Ge2SSe, sheet, -1% biaxial strain in its plane by optB88-vdW => theoretical smallest direct gap 1.516 eV
tantalum dioxyfluoride (TaO<sub>2</sub>F) in P4/mmm, No. 123, uniaxially strained by +1.5% along [110], zero transverse strain by DFT-PBEsol => theoretical smallest direct gap 2.310 eV [observed: unstrained TaO2F (perovskite-type with empty A site, Pm-3m): band gap 4.1 eV (powder, diffuse reflectance)]
Cd8S4Te3Se in P3m1 by HSE06@PBE => theoretical smallest direct gap 0.852 eV
LaAgOS in I-4m2, on the lattice of YAgOS by DFT-PBEsol => theoretical smallest direct gap 1.250 eV
GeBiSbSe<sub>4</sub>, freestanding sheet by rev-vdW-DF2 (remark: doubtful: the gap is so narrow that the bands may be crossed or inverted) => theoretical smallest direct gap 0.411 eV
SnHfLaKO<sub>6</sub> in F-43m, No. 216 by HSE06@PBE (remark: doubtful) => theoretical smallest direct gap 6.955 eV
Pb4Nb2O9 in P-3m1, at 4 GPa by DFT-PBE => theoretical smallest direct gap 2.447 eV
RuFeTe2Se2 in P2/m, +1.5% biaxial strain in the (100) plane by DFT-PBE (remark: doubtful: the gap is so narrow that the bands may be crossed or inverted) => theoretical smallest direct gap 0.530 eV